First-principles data

the RPA on formation and cohesion (on PBEsol's orbitals) run on CaBeVN₃ [P2₁, no. 4] finished: RPA formation energy = -1.04 eV per atom, atomisation energy per atom within the random phase approximation (RPA) = 5.07 eV per atom
the RPA on formation and cohesion (on PBE's orbitals) run on CeNH [F4̄3m, no. 216] finished: RPA formation energy = -1.09 eV per atom
the RPA on formation and cohesion (on PBEsol's orbitals) run on MgPd [P4/mmm, no. 123] finished: RPA formation energy = -0.75 eV per atom, atomisation energy per atom within the random phase approximation (RPA) = 3.20 eV per atom
the RPA on formation and cohesion (on PBEsol's orbitals) run on CsSeH [I4/m, no. 87] finished: RPA formation energy = -0.86 eV per atom, atomisation energy per atom within the random phase approximation (RPA) = 2.63 eV per atom; vs experiment: CsSeH (Pm-3m): formation enthalpy -36.7 kcal/mol (298 K)
the RPA on formation and cohesion (on PBEsol's orbitals) run on OsBe₂ [P6̄2m, no. 189] finished: RPA formation energy = -0.29 eV per atom, atomisation energy per atom within the random phase approximation (RPA) = 5.11 eV per atom
the RPA on formation and cohesion (on PBEsol's orbitals) run on Ca2Sn [P63/mmc] (remark: from white Sn) finished: RPA formation energy = -0.68 eV per atom
the RPA on formation and cohesion (on PBEsol's orbitals) run on NiAs-type PtSb finished: RPA formation energy = -0.41 eV per atom; vs experiment: formation enthalpy -105 kJ/mol (298.15 K, direct synthesis calorimetry)
the RPA on formation and cohesion (on PBEsol's orbitals) run on L21 ScNi₂Sn (remark: from white Sn) finished: RPA formation energy = -0.58 eV per atom
the RPA on formation and cohesion (on PBEsol's orbitals) run on Ru2NbSn [I4/mmm] (remark: from white Sn) finished: RPA formation energy = -0.35 eV per atom
the RPA on formation and cohesion (on PBEsol's orbitals) run on monoclinic AlNbO4 [C2/m] finished: RPA formation energy = -2.98 eV per atom
the RPA on formation and cohesion (on PBEsol's orbitals) run on LiLaSiO₄ [I4̄, no. 82] finished: RPA formation energy = -3.15 eV per atom
the RPA on formation and cohesion (on PBEsol's orbitals) run on LiCa2Tl [Fm-3m] finished: RPA formation energy = -0.29 eV per atom, atomisation energy per atom within the random phase approximation (RPA) = 1.95 eV per atom
the RPA on formation and cohesion (on PBEsol's orbitals) run on SrPtGe₃ [I4mm, no. 107] finished: RPA formation energy = -0.61 eV per atom
the RPA on formation and cohesion (on PBEsol's orbitals) run on LiSr₂Mg₂N₃ [P3m1, no. 156] finished: RPA formation energy = -0.67 eV per atom, atomisation energy per atom within the random phase approximation (RPA) = 3.38 eV per atom
the RPA on formation and cohesion (on PBEsol's orbitals) run on Sr₂Ge [Fm3̄m, no. 225] finished: RPA formation energy = -0.57 eV per atom, atomisation energy per atom within the random phase approximation (RPA) = 2.79 eV per atom
the RPA on formation and cohesion (on PBEsol's orbitals) run on CaBe2AsP [P3m1] (remark: from grey As) finished: RPA formation energy = -0.78 eV per atom